With HSEsol, we obtain for rock salt NaF ((111)-plane biaxial strain: +3%, cell clamped out of plane) a computed lowest direct band-gap energy E_dir of 8.151 eV. Experiment gives unstrained NaF (Fm-3m) a band gap of 11.5 eV.
With PBEsol+DMFT, we obtain for Sr2MnO2Cl2 in I4/mmm (-1.6% axial strain in the [001] direction) a largest local d moment surviving at long times in the paramagnet of 4.791 μ_B and a largest instantaneous d-shell magnetic moment of 4.812 μ_B.
Calculations on FeTaF6 in Fm-3m (+1% uniaxial strain along [001]) with r²SCAN+rVV10 yield a DOS within ~0.2 eV of E_F of 0.617 states/eV per atom, a spin polarization around the Fermi energy of -100 %, a maximum local spin moment of 3.428 μ_B, a ΔE vs. the undeformed cell of -3.390 meV atom⁻¹ and a σ (uniaxial, tension positive) of 0.675 GPa.
Calculations on MoPt2Ni in P4/mmm with HSE06 yield a wavenumber of the lowest-lying optical phonon at the Brillouin zone centre (negative if imaginary) of 103.7 1/cm.
Calculations on HfZrMn4 in F-43m (+1% axial strain in the [110] direction) with PBEsol yield a wavenumber of the lowest-lying optical phonon at the Brillouin zone centre (negative if imaginary) of 130.8 1/cm.
With PBEsol, we obtain for Li3SH in Pm-3m an atomic volume of 10.7 Å^3/atom.
Calculations on CaInFeF6 in P3m1 with r2SCAN yield an atomic volume of 14.0 Å^3/atom.
Calculations on W2MoS3Se3 in Cm with DD-RSH-CAM+SOC yield a computed band gap E_g of 1.38 eV.
Calculations on CdZn3O4 in P-4m2 with PBEsol yield a c33 of 160.8 GPa, a c44 of 43.76 GPa, a Poisson's ratio from the Hill-averaged bulk and shear moduli of 0.393, a longitudinal sound speed in the polycrystalline material of 5.366 km s⁻¹, a polycrystalline shear wave velocity of 2.251 km s⁻¹ and a θ_D from the mean sound velocity of 324.7 K.
With PBEsol, we obtain for Sc3AlN in P6_3/mmc a DOS within ~0.2 eV of E_F of 0.837 states/eV per atom, a G_H of 60.01 GPa, a Hill Young's modulus E_H of 146.4 GPa, a c11 of 190.1 GPa, a c12 of 41.92 GPa and a c13 of 28.37 GPa. Experimentally, Sc3AlN (cubic, Pm-3m) has a Young's modulus of 249 GPa.
With PET-OMat-S+D3(BJ) (machine-learned potential), we obtain for AlBN2 in P3m1 an atomic volume of 8.2 Å^3/atom.
With PBEsol, we obtain for TiCoAl5 in P4/mmm an atomic volume of 15.0 Å^3/atom.
With PBEsol, we obtain for CaIn2O4 in P21/m (remark: without LO-TO splitting) a highest Γ-point phonon frequency of 571 1/cm.
With TM, we obtain for MgAuP in P4/nmm a formation energy per atom of -0.22 eV atom⁻¹.
With r²SCAN+D3(BJ), we obtain for Ag6N2O6SeS in R3 an atomic volume of 14.2 Å^3/atom.
With PET-OMat-S (machine-learned potential), we obtain for SrCdC2N4 in R-3m (1/1 SL) a G_H of 15.40 GPa, a Hill Young's modulus E_H of 42.92 GPa, a c11 of 78.19 GPa, a c12 of 44.28 GPa, a c13 of 62.06 GPa and a c33 of 158.5 GPa.
With HSE06+BSE, we obtain for thortveitite-type Sc2Ge2O7 in C2/m (+1.5% biaxial strain in the (100) plane, other dimensions held) a lowest direct exciton binding energy of 0.910 eV, a spectral position of the lowest-energy bright exciton of 5.300 eV and an index of refraction at 589 nm (excitons included) of 1.959. Measurements on unstrained Sc2Ge2O7 (C2/m) find a refractive index of 1.847.
With r²SCAN+rVV10, we obtain for CsRbWF6 in P3m1 a computed band gap E_g of 0.00 eV.
Calculations on SiP in R-3m (pressurized to 1.5 GPa) with LDA yield a wavenumber of the lowest-lying optical phonon at the Brillouin zone centre (negative if imaginary) of 101.4 1/cm.
Calculations on SrZnAsF in P4/nmm with HSE06@PBE yield a computed lowest direct band-gap energy E_dir of 1.481 eV.
With LDA, we obtain for CaSeO4 in Pmn2_1 a hole effective mass (harmonic mean over directions) of 2.570 m_0.
With PBEsol+U, we obtain for TiMn2O6 in P-31m (remark: not the ground state) a maximum local spin moment of 2.993 μ_B.
Calculations on Ru3RhSn8 in P422 (-1% biaxial strain in the (100) plane) with MACE-MPA-0 (machine-learned potential) yield a wavenumber of the lowest-lying optical phonon at the Brillouin zone centre (negative if imaginary) of 65.50 1/cm.
With r2SCAN, we obtain for LiNbO3-type LiTaO3 ((0001) biaxial strain, ε = +1.5%) an atomic volume of 10.7 Å^3/atom. When unstrained LiTaO3 (R3c) is measured, the volume is 10.56 Å³/atom (diffraction).
Calculations on Mn2FeIn in P4/mmm with PBEsol yield a magnetic moment per atom of 1.77 μB per atom.
Calculations on MgIn2 in Cmmm with revTPSS (remark: doubtful: it includes the strain energy of another functional's geometry) yield a formation energy per atom of -0.03 eV atom⁻¹.
With LDA, we obtain for NaSnBr3 in Cmc2_1 a hole effective mass (harmonic mean over directions) of 1.185 m_0.
With LDA, we obtain for Rb3NbSeTe3 in R3m ((0001) biaxial strain, ε = -2.4%) an atomic volume of 36.3 Å^3/atom.
Calculations on Ba2MgB2O6 in R-3m with r2SCAN yield an atomic volume of 12.5 Å^3/atom. Measurements on it find a volume of 12.38 Å³/atom (diffraction).
With LDA, we obtain for rhombohedral KNbO3 in R3m an atomic volume of 12.4 Å^3/atom. Measurements on KNbO3 (P4mm) find a volume of 12.98 Å³/atom (diffraction).
With MACE-MPA-0 (machine-learned potential), we obtain for NaAg4Br5 in I4/mmm (+1.6% biaxial strain in the (001) plane) an atomic volume of 25.9 Å^3/atom.
With vdW-DF-cx, we obtain for Al2AsSb in R3m (uniaxial strain ∥ [11-20]: +1%, transverse dimensions constant) a computed band gap E_g of 0.48 eV.